Computed values

Within GGA-PBEsol, Ba2FeNbO6 (space group P4/mmm) (-0.8% biaxial strain in the (110) plane) is found to have a magnetization M of 0.38 μB/atom. Cd3Hg3Se2Te4 (space group P3m1) was studied in PET-MAD-S 1.6 (machine-learned potential), where its lowest ω_opt(Γ) (< 0 if imaginary) equals 14.83 cm^-1. Within MS2, a freestanding sheet of Sb2SeTe2 is found to have an ionization potential of 4.97 eV. When MgZnO2 (alloy, P63mc) is measured, the band gap is 4.5 eV (film). Within GGA-PBEsol, MgZnO2 (space group P3m1) (biaxially strained by -1% in the (0001) plane) is found to have a calculated bandgap energy of 1.36 eV. HfZr2TiN4 (space group Pmm2) (biaxially strained by -2% in the (001) plane) was studied in PET-MAD-S 1.6 (machine-learned potential), where its strain energy per atom equals 16.62 meV per atom and its avg. in-plane stress (+ = tension) equals -12.11 GPa. As measured, VO2 (low-temperature phase, P21/c) has a highest zone-centre phonon of 710 cm⁻¹ (infrared-active, E perpendicular to a_m, infrared spectroscopy). Within GGA-PBE, rutile VO2 (remark: without LO-TO splitting) is found to have an ω_max(Γ) of 662 cm^-1. In the lab, FePO4 (Pnma) shows an ordered moment of 4.15 μB (for Fe, at 2 K, by neutron diffraction, on a powder). heterosite FePO4 was studied in GGA-PBEsol (remark: not the ground state), where its density of states within about 0.4 eV of the Fermi energy equals 0.334 states/eV per atom, its spin polarization around the Fermi energy equals -33.68 % and its largest atomic spin magnetic moment equals 3.873 μB. NiAl2 (space group P-3m1) was studied in GGA-PBE (remark: doubtful: differences from other cells or methods may come from unequal k-meshes, smearings or other settings; without LO-TO splitting), where its ω_max(Γ) equals 350 cm^-1.